KNa2TlBrCl3 [Pm], +1.5% biaxial strain in the (001) plane; CAM-B3LYP; calculated minimum direct band gap: 7.468 eV; strain energy: 1.207 meV/atom; ⟨σ_∥⟩ (tension positive): 0.442 GPa
Au₃Cu [#221], [110], [001] shear strain component = +2.4%; MS1; strain energy: 0.420 meV/atom; shear stress: 0.730 GPa
Li₃Au₃HF₅ [#8]; GGA-PBEsol; average electron effective mass: 1.15 m_e
weberite-type La₃TaO₇; GGA-PBEsol (remark: without LO-TO splitting); ω_max(Γ): 841 cm-1
zircon-type LaVO₄; r²SCAN; cell volume per atom: 15 A^3/atom [experiment: LaVO4 (P21/c): volume = 13.91 Å³/atom (diffraction)]
Al₃PAs₂ [#156]; DFT-LDA; cell volume per atom: 22 A^3/atom
InPb [#123], in the unit cell of InSn; HISS; density of states within about 0.2 eV of the Fermi energy: 0.410 states/eV per atom; average Fermi velocity: 13.01 10⁵ m/s
MgLi₂SnTe₄ [#82]; HSE; calculated band-gap energy: 2.0 eV
Cd₂Si₂P₃As [#5]; PET-OMAD-S (machine-learned potential) (remark: without LO-TO splitting); ω_max(Γ): 471 cm-1
MgCu₂Ga [#123], [100], [001] shear strain component = +2.4%; r²SCAN; density of states within about 0.2 eV of the Fermi energy: 0.256 states/eV per atom; average Fermi velocity: 11.12 10⁵ m/s; strain energy: 1.607 meV/atom; shear stress: 1.557 GPa
Li₂TaNbO₆ [#38], ε_biax = +0.5% in the (001) plane; GGA-PBEsol; calculated band-gap energy: 3.4 eV
Mg₅SSe₄ [#139], +1.5% equibiaxial strain in (001), other strain components zero; GGA-PBEsol; low-frequency dielectric constant: 22
Fe₅Ga [#12], +0.8% [010] uniaxial strain; HSE; density of states within about 0.2 eV of the Fermi energy: 0.355 states/eV per atom; spin polarization P close to the Fermi level: -37.06 %; largest atomic spin magnetic moment: 3.073 μ_B; strain energy: 0.606 meV/atom; uniaxial tensile stress (negative in compression): 1.776 GPa
Mg₅Sc₃ [#139]; r²SCAN; density of states within about 0.2 eV of the Fermi energy: 0.834 states/eV per atom
BaCa₂Zn [#123]; GGA-PBEsol; orientation-averaged ρλ product: 20.14 10⁻¹⁶ Ω m²; in-plane ρ_0 × λ (⊥ c): 18.38 10⁻¹⁶ Ω m²; ρλ along the c-axis: 24.91 10⁻¹⁶ Ω m²; ν_H: 0.227; aggregate compressional wave velocity V_P: 3.276 km s⁻¹; transverse acoustic velocity v_T in polycrystalline form: 1.947 km s⁻¹
W₂TaAl [#131]; GGA-PBEsol; cell volume per atom: 16 A^3/atom
Cu₂CdSnSeSTe₂ [#8]; r²SCAN; density of states within about 0.2 eV of the Fermi energy: 0.034 states/eV per atom
PdS₂Cl₆ [#2], external pressure of 1 GPa; HSE06+D3; cell volume per atom: 25 A^3/atom
Cs2Pd3Se4 [Fmmm]; AM05; ΔH_f: -0.7 eV per atom
LiSr2AuO4 [P4/mmm]; HSE03+SOC (remark: without LO-TO splitting); ω_max(Γ): 648 cm-1
CaIrN [P42/mmc]; HISS (remark: doubtful: it relaxed to a cell whose proportions differ from the given one's by over 8%); cell volume per atom: 17 A^3/atom
Sn₄Te₄SeS [#10]; vdW-DF2; ΔH_f: -0.2 eV per atom
Ba4SbSe2Br [I4/mmm]; HLE16; mean clamped-ion dielectric constant: 4.740; directionally averaged long-wavelength refractive index: 2.177
SrCo₂B₂N [#139], external pressure of 5 GPa; HSE (remark: without LO-TO splitting); ω_max(Γ): 1142 cm-1